Relaxed structures from a DFT study of Au on Y's site in Y3Al5O12 (Ia-3d)

They can include metastable forms and reference structures, such as a clean host or a free molecule. Learned potentials proposed many of the starting structures, and made any amorphous part.

A periodic cell (Al20AuO48Y11), relaxed in DD-RSH-CAM with forces of up to 0.23 eV/Å left:
80
Lattice="6.0052 6.0052 -6.0052 6.0052 6.0052 6.0052 6.0052 -6.0052 -6.0052" pbc="T T T"
O 11.88 0.648 -10.106
Al 10.602 -0.004 -9.017
Al 9.027 2.988 -9.008
O 13.228 2.682 -8.626
O 9.439 1.178 -8.431
Al 11.997 3.059 -7.489
O 8.442 3.312 -7.244
O 7.801 -0.365 -6.62
O 6.582 -4.191 -6.385
O 11.434 1.798 -6.383
O 12.585 4.239 -6.321
Al 9.029 4.485 -6.07
Al 9.023 -1.505 -6.04
Y 9.02 1.49 -6.022
Y 15.028 4.514 -5.991
Al 11.996 6.003 -5.997
O 6.574 1.766 -5.699
O 7.795 5.619 -5.7
O 10.261 -0.373 -5.51
O 13.808 6.37 -5.392
O 8.437 -2.623 -4.816
O 14.441 2.689 -4.772
O 9.587 3.385 -4.803
Y 6.057 -2.954 -4.485
Al 5.988 2.94 -4.526
Y 11.999 3.02 -4.499
O 6.387 -0.584 -4.217
O 12.325 0.628 -4.157
O 11.587 5.417 -4.188
O 9.145 7.083 -3.67
O 8.697 1.155 -3.64
O 15.44 4.822 -3.593
O 4.773 2.385 -3.374
O 7.221 3.309 -3.392
O 13.221 8.395 -3.369
Al 8.952 -2.936 -2.979
Y 4.505 0.001 -3.004
Al 7.52 0.003 -3.009
Y 10.511 0.012 -2.991
Al 3.02 3.014 -3.007
Al 8.951 2.951 -3.031
Au 7.51 5.997 -3.003
Al 10.419 5.999 -3.01
Y 13.513 6.008 -3.004
O 4.778 -2.388 -2.636
O 10.762 2.499 -2.631
O 13.218 3.618 -2.641
O 8.695 -1.153 -2.377
O 2.62 1.209 -2.417
O 9.144 4.908 -2.359
O 5.868 5.341 -1.927
O 6.39 0.588 -1.796
O 11.582 6.584 -1.827
Y 6.055 2.956 -1.522
Al 12 3.035 -1.499
Y 12.001 8.993 -1.515
O 8.434 2.625 -1.191
O 3.607 3.374 -1.242
O 9.586 8.632 -1.206
O 4.239 -0.369 -0.62
O 10.26 0.375 -0.506
O 11.402 4.24 -0.373
O 7.792 6.39 -0.32
Al 0.06 -0.026 -0.053
Y 2.958 1.482 -0.051
Al 9.021 1.506 0.03
Y 8.957 4.525 0.045
Al 11.994 6.007 -0.017
Al 6.063 6.031 0.065
Al 9.024 7.526 0.055
O 5.404 1.764 0.369
O 6.578 4.194 0.379
O 11.434 10.212 0.38
O 10.239 6.374 0.613
O 9.619 2.632 1.235
Al 5.993 2.97 1.497
O 8.63 4.793 2.416
O 4.753 3.499 2.628
Al 7.496 6.001 3.003
O 6.319 5.371 4.156

A periodic cell (Al20AuO48Y11, charge -1, net moment 1 μB), relaxed in DD-RSH-CAM:
80
Lattice="6.0052 6.0052 -6.0052 6.0052 6.0052 6.0052 6.0052 -6.0052 -6.0052" pbc="T T T"
O 11.674 0.643 -10.241
Al 10.575 0.005 -9.026
O 13.222 2.635 -8.632
O 9.401 1.195 -8.435
Al 11.995 3.051 -7.495
O 8.428 3.326 -7.236
O 7.804 -0.367 -6.61
O 6.595 -4.196 -6.392
O 11.425 1.806 -6.38
O 12.591 4.231 -6.334
Al 9.018 4.489 -6.051
Al 9.018 -1.509 -6.027
Y 9.016 1.492 -6.013
Y 15.023 4.509 -6.004
Al 6.033 5.996 -6.01
Al 12.003 6.009 -6
O 6.588 1.774 -5.684
O 7.794 5.625 -5.64
O 10.239 -0.372 -5.461
O 13.809 6.367 -5.401
O 8.43 -2.633 -4.814
O 14.435 2.676 -4.779
O 9.603 3.371 -4.814
Y 6.029 -3.015 -4.492
Al 5.998 2.959 -4.52
Y 12.004 3.007 -4.5
O 6.383 -0.58 -4.213
O 12.339 0.614 -4.184
O 11.618 5.427 -4.202
O 8.684 1.176 -3.625
O 15.409 4.808 -3.583
O 9.294 7.187 -3.616
O 4.777 2.396 -3.376
O 7.222 3.37 -3.384
O 13.216 8.405 -3.372
Al 8.981 -2.991 -2.996
Y 4.504 -0.002 -3.007
Al 7.523 0.001 -3.007
Y 10.51 0.006 -2.998
Al 3.013 3.011 -3.001
Al 8.983 3 -3.013
Al 10.447 5.989 -2.999
Y 13.513 6.004 -3.006
Au 7.508 6.078 -2.932
O 4.773 -2.399 -2.638
O 10.791 2.435 -2.638
O 13.217 3.609 -2.643
O 8.682 -1.179 -2.391
O 2.628 1.209 -2.426
O 9.347 4.774 -2.362
O 6.382 0.578 -1.797
O 5.722 5.395 -1.822
O 11.62 6.581 -1.81
Y 6.042 3.002 -1.531
Al 12.005 3.021 -1.504
Y 12.005 9.002 -1.511
O 8.422 2.619 -1.196
O 3.597 3.359 -1.225
O 9.596 8.635 -1.199
O 4.234 -0.372 -0.609
O 10.23 0.367 -0.57
O 11.427 4.218 -0.355
O 7.8 6.384 -0.37
Y 2.968 1.474 -0.004
Al 9.017 1.501 0.016
Y 8.988 4.52 -0.014
Al 6.035 6.014 0.009
Al 12.008 5.999 -0.008
Al 9.027 7.52 0.047
O 5.414 1.78 0.354
O 6.586 4.195 0.367
O 11.419 10.201 0.367
O 10.243 6.372 0.602
O 9.593 2.649 1.214
Al 5.998 2.982 1.491
O 8.633 4.796 2.421
O 4.777 3.548 2.629
Al 9.013 2.996 2.994
Al 7.494 6.003 3.001
O 6.332 5.385 4.176

A periodic cell (Al20AuO48Y11, charge -2), relaxed in DD-RSH-CAM:
80
Lattice="6.0052 6.0052 -6.0052 6.0052 6.0052 6.0052 6.0052 -6.0052 -6.0052" pbc="T T T"
O 11.521 0.655 -10.301
Al 9.012 -2.995 -8.991
Al 10.556 0.004 -9.002
O 13.24 2.629 -8.626
O 9.378 1.214 -8.429
Al 12.014 3.042 -7.49
O 8.429 3.337 -7.221
O 7.819 -0.36 -6.601
O 6.606 -4.2 -6.38
O 11.418 1.816 -6.365
O 12.603 4.229 -6.329
Al 9.025 -1.502 -6.01
Al 6.015 -0.007 -6.003
Y 9.023 1.495 -6.001
Al 9.02 4.498 -6.035
Y 15.029 4.517 -5.997
Al 6.017 6.01 -5.992
O 6.597 1.784 -5.669
O 7.793 5.633 -5.621
O 10.216 -0.361 -5.385
O 13.825 6.373 -5.398
O 8.424 -2.618 -4.798
O 14.434 2.676 -4.777
O 9.615 3.372 -4.809
Y 6.027 -3.056 -4.476
Al 6.009 2.971 -4.508
Y 12.009 3.008 -4.487
O 6.384 -0.561 -4.204
O 12.351 0.615 -4.182
O 11.655 5.436 -4.207
O 8.682 1.188 -3.609
O 15.384 4.8 -3.57
O 9.512 7.309 -3.649
O 4.782 2.413 -3.367
O 7.235 3.383 -3.372
O 13.213 8.41 -3.36
Al 3.006 -3.002 -3.007
Y 4.51 0.004 -2.997
Al 7.529 0.004 -2.997
Y 10.517 0.004 -2.995
Al 9.012 3.011 -2.996
Au 7.512 6.008 -2.99
Al 10.477 6.009 -2.998
Y 13.52 6.009 -2.996
Al 9.011 9.005 -2.998
O 4.782 -2.405 -2.626
O 10.818 2.392 -2.631
O 13.213 3.609 -2.632
O 8.682 -1.181 -2.384
O 2.637 1.212 -2.433
O 9.512 4.709 -2.347
O 6.384 0.568 -1.789
O 11.654 6.582 -1.788
O 5.515 5.358 -1.696
Al 12.008 3.016 -1.491
Y 6.027 3.064 -1.518
Y 12.009 9.01 -1.504
O 8.424 2.625 -1.195
O 3.569 3.338 -1.198
O 9.615 8.645 -1.185
O 4.241 -0.366 -0.588
O 10.216 0.369 -0.606
O 7.793 6.385 -0.372
O 11.458 4.21 -0.326
Y 9.001 4.531 -0.051
Al 6.016 0.015 0.009
Al 9.026 1.51 0.017
Al 6.016 6.009 0.002
Al 9.019 7.521 0.042
Y 2.995 1.482 0.063
O 5.453 1.803 0.338
O 6.605 4.207 0.387
O 11.418 10.202 0.373
O 10.245 6.38 0.6
O 9.574 2.675 1.21
Al 6.003 2.996 1.503
O 8.642 4.8 2.445
O 4.812 3.62 2.644
Al 7.498 6.009 3.009
O 6.347 5.397 4.195

A periodic cell (Al20AuO48Y11, charge +1, net moment 1 μB), relaxed in DD-RSH-CAM:
80
Lattice="6.0052 6.0052 -6.0052 6.0052 6.0052 6.0052 6.0052 -6.0052 -6.0052" pbc="T T T"
O 11.893 0.66 -10.065
Al 10.599 0.01 -9.006
Al 9.03 2.982 -9.003
O 13.237 2.677 -8.599
O 9.424 1.181 -8.42
Al 11.983 3.056 -7.485
O 8.434 3.322 -7.237
O 7.783 -0.371 -6.623
O 6.583 -4.201 -6.383
O 11.403 1.785 -6.388
O 12.575 4.232 -6.314
Al 9.025 4.487 -6.053
Al 8.989 -1.52 -6.045
Al 11.93 -0.017 -5.987
Y 8.984 1.497 -6.022
Y 15.027 4.535 -5.997
Al 11.993 6.003 -5.992
O 6.571 1.77 -5.692
O 7.79 5.619 -5.669
O 10.214 -0.386 -5.483
O 13.806 6.364 -5.398
O 8.427 -2.635 -4.813
O 14.462 2.688 -4.783
O 9.579 3.383 -4.786
Y 6.071 -2.971 -4.476
Al 6.002 2.965 -4.527
Y 11.987 3.031 -4.503
O 12.393 0.587 -4.258
O 6.382 -0.592 -4.22
O 11.575 5.422 -4.178
O 9.136 7.092 -3.655
O 8.686 1.151 -3.641
O 15.447 4.824 -3.589
O 4.783 2.388 -3.387
O 7.229 3.353 -3.38
O 13.228 8.406 -3.379
Al 8.956 -2.932 -2.989
Y 4.515 -0.013 -2.985
Al 7.515 -0.008 -3.008
Y 10.513 -0.011 -3.022
Al 8.946 2.904 -3.038
Al 3.026 3.011 -3.004
Au 7.517 6.017 -2.985
Al 10.422 6.026 -2.992
Y 13.512 6.001 -3.009
O 13.219 3.602 -2.651
O 4.776 -2.393 -2.64
O 10.764 2.476 -2.644
O 8.703 -1.155 -2.384
O 2.631 1.202 -2.434
O 9.118 5.003 -2.263
O 5.863 5.387 -1.875
O 6.391 0.585 -1.794
O 11.594 6.597 -1.817
Y 6.052 2.941 -1.529
Al 12.001 3.018 -1.504
Y 12.02 9.001 -1.524
O 8.458 2.622 -1.198
O 3.611 3.372 -1.24
O 9.62 8.641 -1.222
O 4.235 -0.373 -0.616
O 10.267 0.367 -0.515
O 11.388 4.224 -0.379
O 7.755 6.485 -0.316
Y 2.958 1.472 -0.052
Al 9.026 1.488 0.022
Al 12.005 5.997 -0.02
Y 9.014 4.453 0.072
Al 9.15 7.596 0.073
O 5.403 1.77 0.368
O 6.582 4.213 0.353
O 11.44 10.218 0.362
O 10.223 6.348 0.599
O 9.627 2.616 1.228
Al 6.002 2.981 1.486
O 8.646 4.783 2.392
O 4.76 3.525 2.614
Al 7.517 5.993 2.978
O 6.331 5.395 4.133
Al 6.067 5.978 5.929

A periodic cell (Al20AuO48Y11, charge +2, net moment 2 μB), relaxed in HSE06:
80
Lattice="6.0052 6.0052 -6.0052 6.0052 6.0052 6.0052 6.0052 -6.0052 -6.0052" pbc="T T T"
O 11.859 0.623 -10.139
Al 9.023 -2.982 -9.012
Al 10.574 -0.021 -9.03
Al 9.033 2.988 -9.007
O 13.241 2.556 -8.634
O 9.445 1.179 -8.407
Al 12.007 3.016 -7.493
O 8.436 3.328 -7.224
O 7.793 -0.355 -6.618
O 6.61 -4.216 -6.354
O 11.43 1.765 -6.38
O 12.593 4.226 -6.343
Al 9.019 -1.487 -6.017
Y 9.025 1.483 -6.021
Al 9.11 4.434 -6.047
Y 14.979 4.516 -6.002
Al 11.998 6.003 -5.987
O 6.578 1.786 -5.681
O 7.739 5.518 -5.562
O 10.259 -0.361 -5.451
O 13.785 6.384 -5.393
O 8.439 -2.627 -4.798
O 14.433 2.667 -4.785
O 9.656 3.368 -4.775
Al 5.901 2.963 -4.578
Y 6.048 -2.936 -4.483
Y 12.048 3.008 -4.495
O 6.38 -0.593 -4.215
O 12.358 0.622 -4.15
O 11.612 5.387 -4.197
O 9.134 6.993 -3.75
O 8.633 1.236 -3.612
O 15.415 4.813 -3.622
O 7.275 3.446 -3.492
O 13.228 8.397 -3.36
O 4.807 2.396 -3.349
Au 7.509 5.923 -3.086
Al 8.95 -2.902 -2.972
Y 4.506 -0.006 -3.01
Al 7.495 0.02 -2.995
Y 10.509 0.024 -2.982
Al 9.064 2.969 -2.995
Al 10.449 5.986 -3.025
Y 13.514 6.009 -3.001
O 4.79 -2.381 -2.626
O 10.799 2.447 -2.613
O 13.242 3.617 -2.626
O 8.668 -1.143 -2.378
O 2.647 1.225 -2.387
O 9.163 4.874 -2.383
O 5.882 5.257 -2.018
O 6.365 0.618 -1.78
O 11.576 6.608 -1.826
Y 6.026 2.939 -1.469
Al 12.032 3.023 -1.482
Y 11.998 8.994 -1.523
O 8.408 2.655 -1.218
O 3.646 3.399 -1.224
O 9.591 8.635 -1.24
O 4.204 -0.345 -0.607
O 10.224 0.393 -0.556
O 7.778 6.383 -0.455
O 11.381 4.236 -0.382
Y 2.984 1.534 -0.065
Al 11.96 0.011 -0.034
Al 8.99 1.522 0.019
Al 11.988 6.008 -0.017
Al 9.013 7.522 0.01
Y 8.968 4.526 0.064
Al 6.065 6.036 0.096
O 5.364 1.781 0.395
O 6.579 4.211 0.372
O 11.364 10.241 0.363
O 10.224 6.383 0.618
O 9.639 2.623 1.231
Al 5.997 2.994 1.514
O 8.636 4.794 2.406
O 4.757 3.56 2.64
Al 7.523 6.015 3.02
O 6.386 5.401 4.237

A periodic cell (Al20AuO48Y11, charge +1, net moment 1 μB), relaxed in HSE06 with forces of up to 0.15 eV/Å left:
80
Lattice="6.0052 6.0052 -6.0052 6.0052 6.0052 6.0052 6.0052 -6.0052 -6.0052" pbc="T T T"
O 11.873 0.677 -10.055
Al 10.575 0.003 -9.009
Al 9.022 2.995 -9.001
O 13.234 2.662 -8.619
O 9.417 1.187 -8.407
Al 11.987 3.06 -7.49
O 8.414 3.342 -7.223
O 7.789 -0.372 -6.633
O 6.603 -4.208 -6.364
O 11.406 1.788 -6.398
O 12.59 4.238 -6.32
Al 9.013 -1.507 -6.043
Al 12.011 0.01 -5.999
Y 9.002 1.491 -6.023
Al 9.025 4.482 -6.018
Y 15.016 4.519 -5.996
Al 11.992 6.005 -5.989
O 6.583 1.767 -5.689
O 10.252 -0.379 -5.489
O 7.781 5.606 -5.499
O 13.797 6.375 -5.385
O 8.434 -2.628 -4.811
O 14.425 2.656 -4.8
O 9.61 3.368 -4.78
Y 6.052 -2.948 -4.483
Al 5.992 2.958 -4.525
Y 12.004 3.004 -4.503
O 6.374 -0.596 -4.225
O 12.388 0.605 -4.233
O 11.589 5.401 -4.187
O 8.684 1.151 -3.654
O 15.431 4.816 -3.61
O 9.157 7.104 -3.627
O 4.775 2.369 -3.385
O 7.229 3.38 -3.388
O 13.23 8.4 -3.372
Al 8.964 -2.924 -2.983
Y 4.501 -0.005 -3
Al 7.51 -0.003 -3.007
Y 10.527 -0.002 -3.019
Al 8.958 2.91 -3.037
Al 3.019 3.006 -3.016
Al 10.451 6.011 -3
Y 13.512 6.004 -3.008
Au 7.536 6.016 -2.945
O 4.769 -2.372 -2.632
O 10.771 2.442 -2.634
O 13.226 3.609 -2.646
O 8.699 -1.146 -2.365
O 2.628 1.212 -2.398
O 9.172 4.922 -2.33
O 5.843 5.336 -1.908
O 6.379 0.595 -1.789
O 11.598 6.614 -1.817
Y 6.047 2.934 -1.527
Al 12.008 3.01 -1.501
Y 12.015 9.007 -1.514
O 8.439 2.616 -1.207
O 3.634 3.377 -1.244
O 9.624 8.65 -1.232
O 4.211 -0.365 -0.609
O 7.765 6.435 -0.566
O 10.266 0.371 -0.511
O 11.375 4.231 -0.395
Al 0.044 -0.02 -0.029
Y 2.966 1.494 -0.05
Al 9.022 1.498 0.027
Al 11.995 6.002 -0.022
Al 9.049 7.544 0.001
Y 8.984 4.48 0.054
O 6.611 4.211 0.347
O 5.375 1.772 0.385
O 11.422 10.226 0.379
O 10.197 6.357 0.595
O 9.643 2.622 1.234
Al 6.009 2.993 1.489
O 8.636 4.789 2.386
O 4.769 3.556 2.618
Al 7.514 6.004 2.991
O 6.361 5.396 4.184

A periodic cell (Al20AuO48Y11, charge +2, net moment 2 μB), relaxed in DD-RSH-CAM with forces of up to 0.16 eV/Å left:
80
Lattice="6.0052 6.0052 -6.0052 6.0052 6.0052 6.0052 6.0052 -6.0052 -6.0052" pbc="T T T"
O 11.874 0.608 -10.15
Al 9.018 -2.978 -9.008
Al 10.591 -0.032 -9.039
Al 9.04 2.981 -9.009
O 13.238 2.632 -8.635
O 9.455 1.165 -8.427
Al 12.01 3.027 -7.489
O 8.47 3.313 -7.23
O 7.8 -0.348 -6.607
O 6.595 -4.212 -6.352
O 11.451 1.77 -6.376
O 12.581 4.23 -6.333
Al 9.166 4.413 -6.082
Al 9.025 -1.481 -6.019
Y 9.035 1.477 -6.03
Y 14.971 4.52 -6.001
Al 12.003 6.007 -5.983
O 6.546 1.78 -5.697
O 7.743 5.496 -5.712
O 10.263 -0.356 -5.463
O 13.783 6.388 -5.401
O 8.452 -2.615 -4.803
O 14.445 2.677 -4.78
O 9.65 3.375 -4.778
Al 5.849 2.927 -4.597
Y 6.053 -2.934 -4.478
Y 12.056 3.008 -4.491
O 6.385 -0.57 -4.214
O 11.608 5.402 -4.199
O 12.347 0.614 -4.132
O 9.109 6.967 -3.767
O 8.643 1.242 -3.596
O 15.418 4.811 -3.607
O 7.273 3.297 -3.514
O 13.22 8.408 -3.352
O 4.786 2.405 -3.343
Al 8.94 -2.883 -2.972
Y 4.505 -0.009 -3.013
Al 7.496 0.031 -2.994
Y 10.511 0.031 -2.975
Al 9.09 2.966 -2.975
Au 7.508 5.962 -3.048
Al 10.43 5.976 -3.037
Y 13.513 6.008 -3.002
O 4.788 -2.391 -2.621
O 10.807 2.472 -2.608
O 13.243 3.608 -2.622
O 8.676 -1.125 -2.389
O 2.643 1.221 -2.39
O 9.148 4.864 -2.397
O 5.907 5.243 -2.041
O 6.367 0.614 -1.784
O 11.565 6.588 -1.84
Y 6.019 2.936 -1.458
Al 12.037 3.03 -1.476
Y 11.986 8.986 -1.527
O 8.421 2.658 -1.212
O 3.63 3.397 -1.22
O 9.571 8.639 -1.235
O 4.224 -0.338 -0.6
O 10.215 0.397 -0.532
O 11.409 4.238 -0.372
O 7.783 6.381 -0.375
Y 2.991 1.546 -0.068
Al 11.932 0.03 -0.038
Al 8.985 1.529 0.025
Al 11.982 6.007 -0.023
Al 9.011 7.526 0.022
Y 8.964 4.532 0.067
Al 6.076 6.037 0.114
O 5.38 1.785 0.393
O 6.565 4.206 0.385
O 11.371 10.237 0.371
O 10.228 6.389 0.61
O 9.612 2.632 1.234
Al 5.991 2.992 1.519
O 8.632 4.795 2.43
O 4.753 3.549 2.644
Al 7.521 6.015 3.031
O 6.373 5.415 4.242

A periodic cell (Al20AuO48Y11, charge +1, net moment 1 μB), relaxed in DD-RSH-CAM with forces of up to 0.20 eV/Å left:
80
Lattice="6.0052 6.0052 -6.0052 6.0052 6.0052 6.0052 6.0052 -6.0052 -6.0052" pbc="T T T"
O 11.867 0.615 -10.139
Al 10.595 -0.011 -9.014
Al 9.031 2.991 -9.013
O 13.235 2.656 -8.636
O 9.439 1.179 -8.43
Al 12.006 3.042 -7.491
O 8.455 3.318 -7.235
O 7.8 -0.359 -6.616
O 6.581 -4.211 -6.364
O 11.44 1.795 -6.373
O 12.577 4.236 -6.328
Al 9.145 4.418 -6.086
Al 9.026 -1.489 -6.034
Y 9.024 1.474 -6.024
Y 14.989 4.509 -5.988
Al 12.004 6.011 -5.991
O 6.568 1.772 -5.702
O 7.749 5.525 -5.703
O 10.267 -0.367 -5.498
O 13.789 6.377 -5.394
O 8.459 -2.619 -4.81
O 14.438 2.679 -4.778
O 9.614 3.373 -4.789
Y 6.052 -2.943 -4.481
Al 5.977 2.946 -4.529
Y 12.018 3.014 -4.492
O 6.39 -0.583 -4.218
O 11.596 5.411 -4.194
O 12.338 0.608 -4.143
O 9.118 6.997 -3.752
O 8.703 1.154 -3.632
O 15.428 4.822 -3.596
O 4.774 2.391 -3.37
O 7.23 3.321 -3.413
O 13.219 8.408 -3.362
Al 8.946 -2.894 -2.971
Y 4.513 0.011 -3.027
Al 7.514 0.008 -3.003
Y 10.514 0.013 -2.987
Al 8.955 2.931 -3.022
Al 3.024 3.022 -3.013
Au 7.516 5.99 -3.016
Al 10.424 5.98 -3.02
Y 13.512 6.009 -3.004
O 4.782 -2.388 -2.626
O 10.766 2.475 -2.624
O 13.227 3.602 -2.634
O 8.687 -1.146 -2.367
O 2.637 1.22 -2.398
O 9.14 4.913 -2.358
O 5.881 5.345 -1.946
O 6.38 0.591 -1.792
O 11.575 6.588 -1.835
Y 6.068 2.971 -1.529
Al 12.005 3.024 -1.494
Y 11.988 8.976 -1.514
O 8.425 2.628 -1.2
O 3.618 3.388 -1.234
O 9.578 8.63 -1.225
O 4.216 -0.34 -0.605
O 10.219 0.384 -0.523
O 11.41 4.234 -0.374
O 7.789 6.392 -0.351
Y 3.006 1.552 -0.076
Al 11.935 0.016 -0.02
Al 8.992 1.519 0.035
Y 8.963 4.524 0.042
Al 11.99 6.007 -0.021
Al 9.024 7.523 0.039
Al 6.064 6.031 0.064
O 5.384 1.778 0.375
O 6.584 4.202 0.373
O 11.405 10.221 0.376
O 10.235 6.375 0.61
O 9.618 2.632 1.235
Al 5.996 2.987 1.498
O 8.636 4.801 2.425
O 4.758 3.531 2.637
Al 7.516 6.013 3.018
O 6.388 5.415 4.249
